{"compound": "magnesium acetylide", "space_group": "P42/mnm, No. 136", "system": "(110) surface plane, 5.5 Å slab", "method": "PBEsol", "CBM depth below vacuum [eV]": 3.35}
{"compound": "Mo2S2SeTe", "space_group": "C2/m", "method": "rVV10", "remark": "without LO-TO splitting", "highest optical phonon frequency at Γ [cm-1]": 401}
{"compound": "GeHfPt", "space_group": "Pnma, No. 62", "system": "neutral interstitial H atom (H_i), supercell size: 24 atoms, reference: pure elements", "method": "SCAN+rVV10", "remark": "doubtful: it includes the strain energy of another functional's geometry", "defect formation enthalpy ΔH_f [eV]": 0.47}
{"compound": "Ti4HfGe3", "space_group": "I4/mcm", "method": "PET-OMat-S (machine-learned potential)", "Hill shear modulus [GPa]": 58.45, "E_Hill [GPa]": 152.1, "second-order elastic constant C11 [GPa]": 267.1, "second-order elastic constant C12 [GPa]": 80.58, "second-order elastic constant C13 [GPa]": 61.62, "second-order elastic constant C33 [GPa]": 212.6}
{"compound": "Ir2MnNi6", "space_group": "P-1, No. 2", "system": "(001) surface plane, 5.4 Å slab", "method": "r2SCAN+rVV10", "remark": "not the ground state", "work function [eV]": 4.44}
{"compound": "Ir3RhY2", "space_group": "R-3m, No. 166", "system": "Au-for-Rh substitution (AuRh), 1/4 substitution", "method": "HSE06", "remark": "doubtful: it includes the strain energy of another functional's geometry", "energy of substitution [eV]": 0.75}
{"compound": "Y2HfP3", "space_group": "P-3m1", "system": "neutral He interstitial, 24-atom cell, from the pure elements", "method": "PET-MAD-S 1.6 (machine-learned potential)", "defect formation enthalpy ΔH_f [eV]": 2.01}
{"compound": "Ba2PdRh3Sb4", "space_group": "P-4m2, No. 115", "system": "neutral Sb-on-Rh antisite defect (SbRh) (5-fold site), 30-site supercell", "method": "rMS-RPBEl", "density of electronic states g(E) within roughly 0.4 eV on either side of the Fermi level [states/eV per atom]": 0.563}
{"compound": "triiron silicide", "space_group": "Fm-3m, No. 225", "method": "r2SCAN", "density of electronic states g(E) within roughly 0.4 eV on either side of the Fermi level [states/eV per atom]": 0.676, "spin polarisation near the Fermi level [%]": -46.57, "max. atomic spin moment m_s [μ_B]": 2.713, "observed": "ordered moment 1.2 μB (for Fe)"}
{"compound": "La2Sn2Sr", "space_group": "P4/mbm, No. 127", "system": "Sb-for-Sn substitution (SbSn), 1/12 substitution", "method": "HSE06", "energy of substitution [eV]": -1.02}
{"compound": "Ni2SbSc", "space_group": "Fm-3m, No. 225", "system": "(110) surface plane, 6.5 Å slab", "method": "r2SCAN", "remark": "doubtful", "density of electronic states g(E) within roughly 0.2 eV on either side of the Fermi level [states/eV per atom]": 0.658}
{"compound": "BCo6Si2", "space_group": "P-62m, No. 189", "system": "neutral interstitial B (B_i), 27-site supercell", "method": "r2SCAN+rVV10", "density of electronic states g(E) within roughly 0.4 eV on either side of the Fermi level [states/eV per atom]": 0.694, "spin polarisation near the Fermi level [%]": -60.62, "net spin magnetisation per cell [μ_B]": 18.03, "max. atomic spin moment m_s [μ_B]": 1.252}
{"compound": "Sb2Se2Te", "space_group": "R-3m, No. 166", "system": "Pd-for-Sb substitution (PdSb), 1/14 substitution", "method": "r2SCAN", "remark": "doubtful: the moment doesn't fit the electron count, so bands are partly filled on this k-mesh", "net spin magnetisation per cell [μ_B]": 1.238, "max. atomic spin moment m_s [μ_B]": 0.433}
{"compound": "C6NbTa4V", "space_group": "P-3m1, No. 164", "system": "neutral vanadium-on-Ta antisite defect (site 1 of 2), 48-site supercell", "method": "r2SCAN-L", "density of electronic states g(E) within roughly 0.4 eV on either side of the Fermi level [states/eV per atom]": 0.370}
{"compound": "BaHf2O5", "space_group": "C2/m", "system": "S substituting for O (site 5 of 8), 1 in 30", "method": "DD-RSH-CAM", "calculated widest DOS gap near the Fermi level E_F [eV]": 5.312, "calculated HOMO-LUMO energy gap ΔE_HL [eV]": 5.312}
{"compound": "SrAg2Al3", "space_group": "P6/mmm", "system": "neutral Xe interstitial, 36-atom cell, from the pure elements", "method": "SOGGA11", "remark": "doubtful: it includes the strain energy of another functional's geometry", "defect formation enthalpy ΔH_f [eV]": 7.25}
{"compound": "sodium peroxide", "space_group": "Cmce, No. 64", "system": "neutral Na vacancy (VNa), 32-atom cell, O-rich growth conditions", "method": "r2SCAN", "defect formation enthalpy ΔH_f [eV]": 0.52}
{"compound": "CuNb2Ti", "space_group": "P4mm, No. 99", "system": "(110) surface plane, 9.2 Å slab", "method": "HSE06", "density of electronic states g(E) within roughly 0.2 eV on either side of the Fermi level [states/eV per atom]": 0.703}
{"compound": "Br2Po2Th", "space_group": "C2/m, No. 12", "system": "(001) surface plane, 13.5 Å slab", "method": "PET-MAD-S 1.6 (machine-learned potential)", "surface energy [J/m2]": 0.07}
{"compound": "Cl2CuK", "system": "(11-20) surface slab, ~10 Å thick, indexed on the ordered crystal's axes, outermost K replaced by Cs", "method": "r2SCAN", "ionisation energy [eV]": 4.97}
{"compound": "AuHf2Pd2", "space_group": "Cmcm, No. 63", "method": "r2SCAN", "density of electronic states g(E) within roughly 0.2 eV on either side of the Fermi level [states/eV per atom]": 0.506}
{"compound": "Ga9ScY2", "space_group": "P4/mmm, No. 123", "method": "r2SCAN", "density of electronic states g(E) within roughly 0.4 eV on either side of the Fermi level [states/eV per atom]": 0.360}
{"compound": "CaCuMg", "space_group": "Pbcm, No. 57", "system": "(100) surface plane, 11.4 Å slab", "method": "vdW-DF2", "work function [eV]": 1.86}
{"compound": "2H beta-gallium(II) selenide", "system": "B-for-Se substitution (BSe), 1/16 substitution", "method": "LDA", "remark": "doubtful: the moment doesn't fit the electron count, so bands are partly filled on this k-mesh", "net spin magnetisation per cell [μ_B]": 0.686, "max. atomic spin moment m_s [μ_B]": 0.023}